Computed values

| Crystal | Space group | Case | Theory | Volume [Å³/atom] | experiment |
|---|---|---|---|---|---|
| Co4GaAl3 | Pmmm, no. 47 | - | PET-OMat-S (machine-learned potential) | 12 | - |
| CsRbAu2O4 | Amm2, no. 38 | - | optPBE-vdW | 24 | - |
| HfPb2GeO8 | Cmm2 | - | PBEsol | 12 | - |
| rhombohedral BaTiO3 | R3m | at 8 GPa | vdW-DF-cx | 12 | BaTiO3 (R3m) at ambient pressure: volume 12.83 Å³/atom (diffraction) |
| In6GaP3As4 | R3m, no. 160 | - | SCAN+rVV10 | 26 | - |
| Au2Sn | P4/nmm | - | r2SCAN | 21 | - |
| TaPt | P4/mmm, no. 123 | - | PBEsol | 16 | - |
| LaYInZn | F-43m | - | PBEsol | 26 | - |
| Cs2RbTlCl4 | I4/mmm, no. 139 | [001] axis strained uniaxially by +2% | r2SCAN | 40 | - |
| SrHOBr | P63mc | - | AM05 | 20 | - |
| TiAl2 | P6_222, no. 180 | - | TM | 16 | TiAl2 (Cmmm): volume 16.09 Å³/atom (diffraction) |
| Ca2MnO2Cl2 | I4/mmm, no. 139 | - | rVV10 | 16 | - |
| TiV2C2 | R-3m, no. 166 | - | AM05 | 10 | - |
| TaNbW8Mo2 | Cm, no. 8 | - | r2SCAN | 16 | - |
| Au | - | [110] axis strained uniaxially by +2% | vdW-DF3-opt2 | 18 | unstrained Au (Fm-3m): volume 16.96 Å³/atom (diffraction) |
| Cu2InGaO4 | Pmma | - | r2SCAN | 12 | - |
| 1T-SnSe2 | P-3m1, no. 164 | at a pressure of 1 GPa | r²SCAN+D3(BJ) | 25 | SnSe2 (P-3m1) at ambient pressure: volume 25.73 Å³/atom (diffraction) |
| Ga4AlN5 | I-4m2, no. 119 | at a pressure of 8 GPa | PET-OMat-S+D3(BJ) (machine-learned potential) | 11 | - |
| TiCrSn2O8 | Immm, no. 71 | - | PET-OMat-S (machine-learned potential) | 11 | - |
| MgScNO | P4/mmm, no. 123 | at a pressure of 6 GPa | PET-OMat-S+D3(BJ) (machine-learned potential) | 10 | - |
| Pb4SSeTe2 | R3m, no. 160 | - | r²SCAN+rVV10+SOC | 30 | - |
| Ca3Zn5O8 | P3m1, no. 156 | - | PET-MAD-S 1.6 (machine-learned potential) | 14 | - |
| LaLu3S4TeSe | P1, no. 1 | - | HSE06 | 29 | - |
| CsK2I3 | P-3m1, no. 164 | - | PBEsol | 47 | - |